First-principles data

r2SCAN run on Li2RuO3 (C2/m), C2 order with 50% unlike pairs finished: mass density = 5.322 g/cm^3, mean nearest-neighbour (NN) spacing = 1.972 Å, unit-cell edge length a = 4.743 Å, b-axis lattice constant = 8.773 Å, c-axis lattice parameter = 5.118 Å, cell angle beta (conventional cell) = 107.2 °; vs observed: Li2RuO3 (C2/m): a = 5.021, b = 8.755 Å (single crystal, 100 K, single-crystal diffraction, on the paper's own axes)
PBEsol run on Sr2LiAl7 (P-4m2) finished: mass density = 2.808 g/cm^3, mean nearest-neighbour (NN) spacing = 2.788 Å, unit-cell edge length a = 4.382 Å, c-axis lattice parameter = 11.43 Å, mean distance d_avg of the 4 nearest atoms from the Li site = 2.670 Å
r2SCAN run on PdCo2PtIn2 (P3m1) finished: mass density = 11.36 g/cm^3, mean nearest-neighbour (NN) spacing = 2.664 Å, unit-cell edge length a = 4.471 Å, c-axis lattice parameter = 5.483 Å, first-shell ⟨d⟩ at the In site = 2.696 Å
r2SCAN run on Hf2Co2Cu (P4/mbm) finished: mass density = 11.94 g/cm^3, mean nearest-neighbour (NN) spacing = 2.532 Å, unit-cell edge length a = 6.749 Å, c-axis lattice parameter = 3.287 Å, mean distance d_avg of the 14 nearest atoms from the Cu site = 2.936 Å
PBEsol run on Ni7Zn3 (C2/m) finished: mass density = 9.137 g/cm^3, mean nearest-neighbour (NN) spacing = 2.455 Å, unit-cell edge length a = 12.73 Å, b-axis lattice constant = 3.589 Å, c-axis lattice parameter = 4.972 Å, cell angle beta (conventional cell) = 103.8 °
PBEsol run on FePd6Ru (P4/mmm) (remark: doubtful) finished: mass density = 11.63 g/cm^3, mean nearest-neighbour (NN) spacing = 2.706 Å, unit-cell edge length a = 3.852 Å, c-axis lattice parameter = 7.653 Å, mean distance d_avg of the 12 nearest atoms from the Ru site = 2.727 Å
r2SCAN run on Cu12InSn2 (I4/m) finished: mass density = 9.153 g/cm^3, mean nearest-neighbour (NN) spacing = 2.584 Å, unit-cell edge length a = 6.044 Å, c-axis lattice parameter = 11.07 Å, mean distance d_avg of the 12 nearest atoms from the Cu site = 2.667 Å
r2SCAN+rVV10 run on Nb3WTe2S2Se4 (Pm) finished: mass density = 6.703 g/cm^3, mean nearest-neighbour (NN) spacing = 2.561 Å, unit-cell edge length a = 5.955 Å, b-axis lattice constant = 3.434 Å, c-axis lattice parameter = 13.30 Å, cell angle beta (conventional cell) = 90.55 °
PBEsol run on Co4PdPt3 (P-6m2) finished: mass density = 14.82 g/cm^3, mean nearest-neighbour (NN) spacing = 2.602 Å, unit-cell edge length a = 5.350 Å, c-axis lattice parameter = 4.192 Å, mean distance d_avg of the 12 nearest atoms from the Pt site = 2.638 Å
r2SCAN run on Sc6Ru3Rh2 (Immm) finished: mass density = 6.648 g/cm^3, mean nearest-neighbour (NN) spacing = 2.742 Å, unit-cell edge length a = 4.541 Å, b-axis lattice constant = 6.324 Å, c-axis lattice parameter = 13.55 Å, mean distance d_avg of the 14 nearest atoms from the Rh site = 2.945 Å
r2SCAN run on V2NbGe2 (P4/mbm) finished: mass density = 7.587 g/cm^3, mean nearest-neighbour (NN) spacing = 2.540 Å, unit-cell edge length a = 6.728 Å, c-axis lattice parameter = 3.288 Å, mean distance d_avg of the 6 nearest atoms from the V site = 2.580 Å
HSE06 run on MgHg2Be2Se5 (I-4m2) finished: mass density = 5.959 g/cm^3, mean nearest-neighbour (NN) spacing = 2.438 Å, unit-cell edge length a = 3.974 Å, c-axis lattice parameter = 29.59 Å, mean distance d_avg of the 4 nearest atoms from the Be site = 2.306 Å
PBEsol run on InSbS2 (P2/m) finished: mass density = 5.151 g/cm^3, mean nearest-neighbour (NN) spacing = 2.544 Å, unit-cell edge length a = 6.660 Å, b-axis lattice constant = 3.599 Å, c-axis lattice parameter = 8.152 Å, cell angle beta (conventional cell) = 97.16 °
r2SCAN run on C11b NbSi2 (I4/mmm) finished: mass density = 5.632 g/cm^3, mean nearest-neighbour (NN) spacing = 2.680 Å, unit-cell edge length a = 3.273 Å, c-axis lattice parameter = 8.206 Å, minimum nearest-neighbour distance for Nb = 2.697 Å; vs observed: NbSi2 (C40, P6222): density 5.66 g/cm³
HSE06 run on BaSrCuAsO (Cm) finished: mass density = 5.481 g/cm^3, mean nearest-neighbour (NN) spacing = 2.341 Å, unit-cell edge length a = 13.68 Å, b-axis lattice constant = 8.281 Å, c-axis lattice parameter = 9.140 Å, cell angle beta (conventional cell) = 117.4 °
r2SCAN run on Ta2MoIr8Ni (P3m1) finished: mass density = 18.63 g/cm^3, mean nearest-neighbour (NN) spacing = 2.568 Å, unit-cell edge length a = 5.148 Å, c-axis lattice parameter = 7.976 Å, first-shell ⟨d⟩ at the Ir site = 2.784 Å
r2SCAN+rVV10 run on Sn2GeS6 (P-3m1) finished: mass density = 4.227 g/cm^3, mean nearest-neighbour (NN) spacing = 2.521 Å, unit-cell edge length a = 3.580 Å, c-axis lattice parameter = 17.78 Å, mean distance d_avg of the 3 nearest atoms from the S site = 2.521 Å
HSE06 run on ordered In0.75Ga0.25TaO4 (C2) finished: mass density = 8.227 g/cm^3, mean nearest-neighbour (NN) spacing = 1.952 Å, unit-cell edge length a = 9.540 Å, b-axis lattice constant = 11.52 Å, c-axis lattice parameter = 6.936 Å, cell angle beta (conventional cell) = 132.4 °
PBEsol run on Mg3Y3AuSi2 (P-62m) finished: mass density = 5.184 g/cm^3, mean nearest-neighbour (NN) spacing = 2.844 Å, unit-cell edge length a = 7.181 Å, c-axis lattice parameter = 4.252 Å, mean distance d_avg of the 9 nearest atoms from the Au site = 2.845 Å
HSE06 run on CaB2O4 (I4/m) finished: mass density = 2.998 g/cm^3, mean nearest-neighbour (NN) spacing = 1.604 Å, unit-cell edge length a = 5.898 Å, c-axis lattice parameter = 4.003 Å, mean distance d_avg of the 4 nearest atoms from the Ca site = 2.371 Å; vs observed: CaB2O4 (calciborite, Pccn): density 2.88 g/cm³
r2SCAN+D3(BJ) run on S (R-3m) finished: mass density = 2.389 g/cm^3, mean nearest-neighbour (NN) spacing = 1.900 Å, c-axis lattice parameter = 4.874 Å, first-shell ⟨d⟩ at the S site = 1.900 Å; vs observed: S (rhombic α, Fddd): density 2.07 g/cm³ (293 K)
r2SCAN run on TiTa2NbO8 (C222) finished: mass density = 7.409 g/cm^3, mean nearest-neighbour (NN) spacing = 1.987 Å, unit-cell edge length a = 5.637 Å, b-axis lattice constant = 8.886 Å, c-axis lattice parameter = 5.644 Å, mean distance d_avg of the 6 nearest atoms from the Ta site = 2.026 Å
r2SCAN run on SrPd4O8 (R-3m) finished: mass density = 5.421 g/cm^3, mean nearest-neighbour (NN) spacing = 2.081 Å, unit-cell edge length a = 6.200 Å, c-axis lattice parameter = 17.70 Å, mean distance d_avg of the 6 nearest atoms from the Pd site = 2.062 Å
r2SCAN run on HfV3Mg2C2 (P3m1) finished: mass density = 5.766 g/cm^3, mean nearest-neighbour (NN) spacing = 2.296 Å, unit-cell edge length a = 3.060 Å, c-axis lattice parameter = 14.34 Å, mean distance d_avg of the 12 nearest atoms from the Mg site = 3.061 Å
r2SCAN run on WRh3 (I4/mmm) finished: mass density = 14.51 g/cm^3, mean nearest-neighbour (NN) spacing = 2.671 Å, unit-cell edge length a = 3.834 Å, c-axis lattice parameter = 15.34 Å, minimum nearest-neighbour distance for W = 2.670 Å
r2SCAN run on Ta2NbW5 (Fmm2) finished: mass density = 17.25 g/cm^3, mean nearest-neighbour (NN) spacing = 2.771 Å
rev-vdW-DF2 run on SnMo2Se4Te2 (P3m1) finished: mass density = 6.682 g/cm^3, mean nearest-neighbour (NN) spacing = 2.682 Å, unit-cell edge length a = 3.528 Å, c-axis lattice parameter = 20.33 Å, mean distance d_avg of the 6 nearest atoms from the Sn site = 2.721 Å
r2SCAN run on ordered TiTe0.5Se0.5 (P-6m2) finished: mass density = 6.537 g/cm^3, mean nearest-neighbour (NN) spacing = 2.660 Å, unit-cell edge length a = 3.557 Å, c-axis lattice parameter = 7.009 Å, mean distance d_avg of the 6 nearest atoms from the Ti site = 2.701 Å
PBEsol run on TlICl6 (R-3m) finished: mass density = 3.540 g/cm^3, mean nearest-neighbour (NN) spacing = 2.651 Å, unit-cell edge length a = 6.850 Å, c-axis lattice parameter = 18.84 Å, first-shell ⟨d⟩ at the Cl site = 2.485 Å
HSE06 run on PbRuO3 (P21/m) finished: mass density = 8.797 g/cm^3, mean nearest-neighbour (NN) spacing = 2.031 Å, unit-cell edge length a = 6.657 Å, b-axis lattice constant = 3.146 Å, c-axis lattice parameter = 6.750 Å, cell angle beta (conventional cell) = 107.9 °
PBEsol run on Ni2C (Pnnm) finished: mass density = 7.768 g/cm^3, mean nearest-neighbour (NN) spacing = 1.898 Å, unit-cell edge length a = 4.085 Å, b-axis lattice constant = 4.681 Å, c-axis lattice parameter = 2.893 Å, mean distance d_avg of the 3 nearest atoms from the Ni site = 1.898 Å
HSE06 run on Rb4TlH5 (R-3m) finished: mass density = 3.560 g/cm^3, mean nearest-neighbour (NN) spacing = 2.937 Å, unit-cell edge length a = 4.211 Å, c-axis lattice parameter = 50.23 Å, mean distance d_avg of the 6 nearest atoms from the Tl site = 2.824 Å